Computed values

HSE06+D3 gives epsilon-InSe in P-6m2 (+3.6% uniaxial strain along [11-20]) a calculated smallest direct gap of 0.939 eV, an energy relative to the unstrained cell of 6.764 meV/atom and a uniaxial stress, positive in tension of 1.969 GPa. In experiments on unstrained InSe (P-6m2), the band gap is 1.31 eV (4 K, near-band-edge photoluminescence peak).
DFT (PBEsol) gives CuIn2Co2 in R3m, rhombohedral a density of states within about 0.2 eV of the Fermi level of 1.075 states/eV per atom, a spin polarisation near the Fermi level of -57.25 % and a largest spin moment on one atom of 1.316 μB.
DFT-LDA gives AgUP2 in I4/mmm, tetragonal (remark: doubtful) an energy of formation of -0.51 eV per atom.
HSE06 hybrid DFT predicts that ReCaF6 in R-3, rhombohedral (uniaxial strain ∥ [0001]: -2.4%) (remark: doubtful: the cell may not be fully relaxed) has an onset of strong absorption (10 per μm) of 8.146 eV, a reflectance at 589 nm of 3.040 %, a refractive index at 589 nm of 1.422, a refractive index at 193 nm of 1.538 and an extinction coefficient at 193 nm of 0.017.
PBEsol+SOC predicts that VSb3Se8 in R-3m, rhombohedral has a net moment of 0.11 μB per atom.
r2SCAN meta-GGA gives Pt5Yb in P6/mmm, hexagonal (uniaxial strain ∥ [0001]: +2.4%) (remark: doubtful: two programs disagree under PBEsol) a density of states within about 0.2 eV of the Fermi level of 0.594 states/eV per atom and an energy relative to the unstrained cell of 9.939 meV/atom.
PET-OMAD-S (machine-learned potential) gives CdMg2BN3 in P63/mmc, hexagonal a shear modulus (Hill average) of 24.99 GPa, a Young's modulus (Hill average) of 69.28 GPa, an elastic constant C11 of 145.8 GPa, an elastic constant C12 of 101.8 GPa, an elastic constant C13 of 48.03 GPa and an elastic constant C33 of 224.3 GPa.
r2SCAN+rVV10 gives SnVTa2Se8 in P3m1, trigonal (uniaxial strain ∥ [11-20]: -1%) a lattice constant a of 3.577 Å, a lattice constant c of 25.14 Å, a density of 6.984 g/cm³, a mean distance to the nearest neighbour of 2.595 Å, a shortest distance from Sn to its first shell of neighbours of 2.641 Å and a longest distance from Sn to its first shell of neighbours of 2.653 Å.
DFT (PBEsol) predicts that Co2ZrEr in Fm-3m, cubic has an energy of formation of -0.19 eV per atom.
EAM (force field) predicts that Cu3Ag5 in I4mm, tetragonal (uniaxial strain ∥ [100]: -2%) has a volume of 15.1 Å³ per atom.
r2SCAN meta-GGA predicts that ordered W0.5Mo0.5 in Cmm2, orthorhombic has a density of states within about 0.2 eV of the Fermi level of 0.504 states/eV per atom.
HSE06+D3(BJ) gives BiSnAu in R-3m, rhombohedral an energy of formation of -0.03 eV per atom.
DD-r2SCANH gives Eu2CN2Cl2 in C2/m, monoclinic a net moment of 2.00 μB per atom.
r2SCAN+D3(BJ) predicts that NbTa2TiS8 in P2/m, monoclinic has a volume of 19.3 Å³ per atom.
SevenNet-0 (machine-learned potential) predicts that SnIn2Pd3Cu3Sb in Pm, monoclinic has a volume of 18.4 Å³ per atom.
r2SCAN meta-GGA predicts that Ni2SrP2 in I4/mmm, tetragonal (biaxial ε_∥ = +1.2%, (110) plane) has a volume of 17.0 Å³ per atom.
r2SCAN meta-GGA predicts that NiCuCs2Cl6 in P-3m1, trigonal (cell parameters taken from Rb2CuNiCl6) has a density of states within about 0.2 eV of the Fermi level of 0.490 states/eV per atom and a largest spin moment on one atom of 1.574 μB.
GFN1-xTB (tight binding) gives PtRu7 in Fmm2, orthorhombic (uniaxial strain ∥ [010]: +2%) a volume of 14.7 Å³ per atom.
PET-MAD-S 1.6+D3(BJ) (machine-learned potential) gives ordered Al0.5Ga0.5N in P3m1, trigonal (ordering with P3m1 symmetry, 50% of pairs unlike) a volume of 10.8 Å³ per atom.
evGW0@r2SCAN predicts that C6H14N4O4S2 in P-1 (at 1 GPa) has a calculated band gap of 5.97 eV.
DFT (PBEsol) gives Co8Al in I4/mmm (spins ferromagnetic) a lattice constant a of 7.409 Å, a lattice constant c of 3.474 Å, a density of 8.681 g/cm³ and a mean distance to the nearest neighbour of 2.392 Å.
MACE-MPA-0 (machine-learned potential) gives Cu4SiGeTe6 in Cm (-0.8% biaxial strain in the (100) plane) an energy relative to the unstrained cell of 0.918 meV/atom and a mean in-plane stress, positive in tension of -0.682 GPa.
rev-vdW-DF2 predicts that TiWS2Se2 in P-6m2, hexagonal (biaxial ε_∥ = +1.2%, (0001) plane) has an energy relative to the unstrained cell of 3.557 meV/atom and a mean in-plane stress, positive in tension of 2.414 GPa.
DFT (PBEsol) gives Mn2Sb3 in R-3c a density of 7.947 g/cm³, a mean distance to the nearest neighbour of 2.539 Å, a lattice constant a of 6.489 Å, a lattice constant c of 16.34 Å and a mean distance from the Mn site to its 6 nearest neighbours of 2.570 Å.
DFT-LDA gives Al6Ni2Co3Rh in I4/mmm, tetragonal a density of states within about 0.4 eV of the Fermi level of 0.549 states/eV per atom and a largest spin moment on one atom of 0.001 μB.
MACE-MPA-0 (machine-learned potential) gives RuZrSr2O6 in Fm-3m, cubic an energy of formation of -2.65 eV per atom.
PBEsol+DMFT predicts that BiNiPbF in P4/nmm, tetragonal (uniaxial strain ∥ [001]: -0.75%) has a largest lasting moment of a d shell in the paramagnet of 0.134 μB, a largest instantaneous moment of a d shell of 0.977 μB and a mass enhancement of the quasiparticles of 1.416.
HSE06 hybrid DFT predicts that K2GeBr3Cl2I in Cm has a mean electron mass of 0.54 electron masses.
DFT (PBEsol) gives Pd4AgAu2 in C2/c an energy of formation of -0.06 eV per atom.
DFT-LDA gives In3TeSeS2 in P1, triclinic a calculated band gap of 0.00 eV.
r2SCAN+D3(BJ) predicts that C6H6Cl2N2O in P-1, triclinic has an energy of formation of -0.24 eV per atom.
HSE03 predicts that RbSeO2F in P21/m, monoclinic (biaxial ε_∥ = -0.8%, (001) plane) has a calculated band gap of 4.90 eV.